Simulation summary

Task: estimate the TASK result for GaInPAs in Pmm2, orthorhombic (under 1 GPa).
Answer: calculated Eg^dir 1.441 eV

Q: What does LDA give for Sr3Ga in P4/mmm, tetragonal?
A: The electronic density of states near the Fermi level (within about 0.2 eV) is 0.942 states/eV per atom and the average Fermi velocity is 2.942 10⁵ m/s.

Task: estimate the rev-vdW-DF2 result for SiSe in P6_3mc, hexagonal.
Answer: calculated Eg^dir 0.836 eV

Task: estimate the MACE-MPA-0 (machine-learned potential) result for Ga8P4As3Sb in P3m1, trigonal.
Answer: lowest zone-center optical phonon frequency (negative if imaginary) 29.93 cm^-1

Task: estimate the PBE0 result for ZnSiSb2 in Pna2_1, orthorhombic.
Answer: calculated Eg^dir 1.673 eV

Task: estimate the HISS+SOC result for NbV2Sn in Ama2, orthorhombic.
Answer: calculated VBM–CBM gap 0.0 eV

Q: What does PBEsol give for AlO in Imm2, orthorhombic (constrained to the GaO lattice)?
A: The bulk elastic modulus is 89 GPa.

Task: estimate the HSE12s result for wurtzite ZnTe.
Answer: me* 0.12 m_e
In experiments on ZnTe (F-43m), the electron mass is 0.13 m_e.

Task: estimate the SevenNet-0+D3(BJ) (machine-learned potential) result for ZrTiPd2Si2 in R3m.
Answer: C44 1.80 GPa, Poisson's ratio (Hill) 0.473, longitudinal sound speed in the polycrystalline material 5.013 km/s, transverse elastic wave velocity in the polycrystal 1.127 km/s and θD^el 148.1 K

Q: What does r2SCAN give for TiFePt2 in I4/mmm, tetragonal?
A: The formation enthalpy is -0.8 eV/atom.

Q: What does PET-OMat-S (machine-learned potential) give for Cd2SnGeP2Sb2 in C2, monoclinic?
A: The cell volume per atom is 29 Å3/atom.

Task: estimate the PBEsol result for U2Ni2In in P4/mbm (+1.6% biaxial strain in the (001) plane).
Answer: calculated VBM–CBM gap 0.0 eV

Q: What does LDA give for CsTlSe in P4/nmm, tetragonal (remark: doubtful)?
A: The hole effective mass (harmonic mean over directions) is 1.061 m_e.

Task: estimate the r2SCAN result for Ti3Co5Al2 in P4/mmm, tetragonal (-1.2% isotropic strain within the (001) plane).
Answer: electronic density of states near the Fermi level (within about 0.2 eV) 0.362 states/eV per atom, DOS spin polarization near EF 75.22 % and largest single-site spin moment (m_max) 1.281 μB

Q: What does GLLB-SC give for a 2D form of B2NP?
A: The calculated Eg^dir is 3.297 eV.

Q: What does r2SCAN+rVV10 give for ZrMo2Se8 in P-3m1, trigonal (remark: doubtful: it includes the strain energy of another functional's geometry)?
A: The formation enthalpy is -0.4 eV/atom.